Calculated properties

Crystal & Symmetry & System & Functional & Remark & Result & observed \\
\hline
HgZnSeS & R3m & - & HSE06 & - & mean atomic volume 24 Å3/atom & - \\
lithium metasilicate & Cmc21 & (100) slab & r2SCAN & - & γ_surf 0.7 J m-2 & - \\
Mg2PN3 & Cmc21 & - & r²SCAN+rVV10 & - & max. principal κ_L (300 K, BTE, r2SCAN) 32.26 W/(m·K) & - \\
TiMn2GaC2 & P63/mmc & - & phonons alone in PBEsol, with the spins held in order, at 300 K & - & phonon-limited electron MFP at 300 K 7.1 nm; phonon-limited electrical resistivity at 300 K 37.23 μΩ-cm & - \\
Th2Fe17 & R-3m & - & r2SCAN & - & magnetization M 2.2 μ_B/atom & saturation moment per atom = 1.57 μB (Th2Zn17 type, 0 K) \\
La3AlO6 & R-3 & - & HSE06 & - & enthalpy of formation -3.3 eV/atom & - \\
PdGa2 & Fm-3m & - & r2SCAN & - & mean atomic volume 17 Å3/atom & - \\
La3In5O12 & Pm & (001) slab & r2SCAN & - & γ_surf 1.2 J m-2 & - \\
Sr2PbO4 & Cmce & gap: HSE06, wavelength: 589, thickness: 500 & r²SCAN with independent particles and HSE06's gap, at 589 nm & - & index of refraction at λ = 589 nm (if hν is below the direct bandgap) 2.093; refractive-index anisotropy Δn at 589 nm (when below the direct energy gap) 0.048 & - \\
Dy2Fe5B4 & Fmmm & - & r²SCAN+DMFT at 600 K with a fixed double counting & - & relative resistivity variation (assumed scattering rate 1/τ → 0.1/τ) 28 %; DMFT power factor in the paramagnetic state at 600 K 0.0 μW/(cm K²); κ_e(600 K) from paramagnetic DMFT 11.9 W/(m·K) & - \\
scheelite-type ErCrO4 & - & - & r²SCAN+U & - & mass density 6.87 g cm⁻³; decomposition energy (negative if stable) 10 meV per atom & - \\
chalcopyrite CuGaS2 & I-42d & (110) surface & r²SCAN+rVV10 & - & γ_surf 0.7 J m-2 & - \\
wurtzite-derived Zn2PN3 & - & temperature: 300, mass of: P, mass: 92.9 & Boltzmann equation in r²SCAN, with P's mass set to 92.9 & - & Tr(κ_ph)/3 at T = 300 K from the phonon Boltzmann equation at the r2SCAN level, with one atomic species assigned a different mass 33.37 W/(m·K); phonon thermal conductivity κ_ph in the highest-κ direction at 300 K, from the Boltzmann equation with r2SCAN and a modified mass for one element 37.10 W/(m·K); lowest directional κ_L at 300 K (r2SCAN, phonon BTE, mass of one element altered) 31.07 W/(m·K); κ_L,max/κ_L,min at 300 K (r²SCAN, BTE, mass of one element modified) 1.19; isotopically pure average lattice thermal conductivity at 300 K (r2SCAN, BTE, one element's mass changed) 34.48 W/(m·K); average frequency-normalised phonon broadening at 300 K from Boltzmann transport in r2SCAN with a modified mass for one element 1.20 % & - \\
Hf8C5 & R-3m & - & r2SCAN & - & shear modulus μ 115 GPa; modulus of elasticity in tension 284 GPa & - \\
ZnAlAsSe & Cc & - & HSE06 & - & calculated minimum direct energy gap 2.54 eV & - \\
Ag2BeSiTe4 & I-4 & - & Boltzmann equation in r²SCAN & - & relative coherence contribution to the lattice thermal conductivity at 300 K (BTE, r2SCAN) 5.85 %; r2SCAN Boltzmann-transport lattice thermal conductivity anisotropy (highest/lowest direction) at 300 K 1.19; κ_lat along the lowest-conductivity axis (T = 300 K, BTE, r²SCAN) 1.39 W/(m·K); mean phonon Γ/ω at 300 K (r2SCAN BTE) 2.73 %; r2SCAN BTE lattice thermal conductivity at 300 K, averaged over x, y and z 1.57 W/(m·K) & - \\
B1 gallium nitride & - & - & Boltzmann equation in r²SCAN & - & relative coherence contribution to the lattice thermal conductivity at 300 K (BTE, r2SCAN) 5.34 %; r2SCAN Boltzmann-transport lattice thermal conductivity anisotropy (highest/lowest direction) at 300 K 1.00; κ_lat along the lowest-conductivity axis (T = 300 K, BTE, r²SCAN) 10.84 W/(m·K); mean phonon Γ/ω at 300 K (r2SCAN BTE) 5.94 %; r2SCAN BTE lattice thermal conductivity at 300 K, averaged over x, y and z 10.84 W/(m·K); r²SCAN κ_l,avg at T = 300 K and grain size d = 50 nm 6.4 W/(m·K) & GaN (wurtzite, P63mc): thermal conductivity = 2.2 W/(cm K) (300 K) \\
hexagonal LiBeSb & - & temperature: 300, grain: 20, mass of: Be, mass: 65.4 & Boltzmann equation in r²SCAN+rVV10, with Be's mass set to 65.4 & - & share of κ_lat due to interband phonon tunnelling at 300 K (r2SCAN, Boltzmann equation, mass substitution on one element) 1.90 %; Γ_4ph/Γ_total of heat-carrying phonons at 300 K (r2SCAN, BTE, mass of one element changed) 9.0 %; mean free path above which phonons carry half of the heat at 300 K (Boltzmann transport equation, r²SCAN, altered mass for one element) 16.9 nm; a-axis lattice thermal conductivity κ_lat at 300 K with mass substitution on one element (r2SCAN, phonon BTE) 5.37 W/(m·K); b-axis lattice thermal conductivity at 300 K (BTE, r2SCAN) with the atomic mass of one element changed 5.37 W/(m·K); phonon thermal conductivity in the c direction at 300 K from the BTE with r2SCAN force constants and one element assigned a different mass 6.31 W/(m·K) & - \\
iridium pernitride & P21/c & - & HSE06, on the structure from r²SCAN & - & electronic contribution to the relative permittivity at the HSE06 level 13.54 & - \\
magnesium orthotellurate & R-3 & - & r²SCAN+rVV10 & - & mean atomic volume 11 Å3/atom & - \\
NaMgBO3 & P63/mmc & - & r2SCAN & - & mean atomic volume 10 Å3/atom & NaMgBO3 (C2/c): volume = 10.02 Å³/atom (295 K, diffraction) \\
sulvanite-type copper vanadium telluride & - & - & r²SCAN+rVV10 & - & mass density 6.23 g cm⁻³; decomposition energy (negative if stable) -28 meV per atom; cohesive energy 3.68 eV/atom & - \\
orthorhombic ZnSiN2 & Pna21 & - & HSE06 & - & calculated band gap 4.9 eV & - \\
Ca3SbBO3 & P63/mmc & - & r²SCAN with independent particles and HSE06's gap, at long wavelengths & - & independent-particle birefringence Δn in the long-wavelength limit 0.060; static refractive index in the independent-particle approximation 2.25 & - \\
Pd2Se & Pnma & - & r²SCAN+rVV10 & - & shear modulus μ 20 GPa; modulus of elasticity in tension 58 GPa & - \\
zinc-blende magnesium sulfide & - & - & Boltzmann equation in r²SCAN & - & relative coherence contribution to the lattice thermal conductivity at 300 K (BTE, r2SCAN) 0.45 %; r2SCAN Boltzmann-transport lattice thermal conductivity anisotropy (highest/lowest direction) at 300 K 1.00; lowest directional κ_L at 300 K (r2SCAN) 43.4 W/(m·K); mean phonon Γ/ω at 300 K (r2SCAN BTE) 0.63 %; r2SCAN BTE lattice thermal conductivity at 300 K, averaged over x, y and z 43.36 W/(m·K) & - \\
BaAuZn2Ge & I4mm & - & r2SCAN & - & phonon-limited resistivity at 300 K along the most conductive direction (r2SCAN) 19.57 μΩ-cm & - \\
Ti3CO2 & Fddd & - & r²SCAN, for the best-conducting or the mean polarisation & above a zero of ε1 at 3.47 eV that is too damped to count & ħω_p of the lowest plasmon (most conductive polarisation or polarisation average) 11.50 eV & - \\
dysprosium aluminum borate & R32 & (11-23) slab & r2SCAN & - & γ_surf 1.3 J m-2 & - \\
SrRu2O6 & P-31m & (10-11) slab & r2SCAN & - & γ_surf 0.9 J m-2 & - \\
Zr3GeN & Cmcm & - & r2SCAN & - & enthalpy of formation -1.3 eV/atom & - \\
CuSbP2Se6 & R-3 & - & r²SCAN+rVV10 & - & mass density 4.82 g cm⁻³; decomposition energy (negative if stable) 10 meV per atom; cohesive energy 3.19 eV/atom & - \\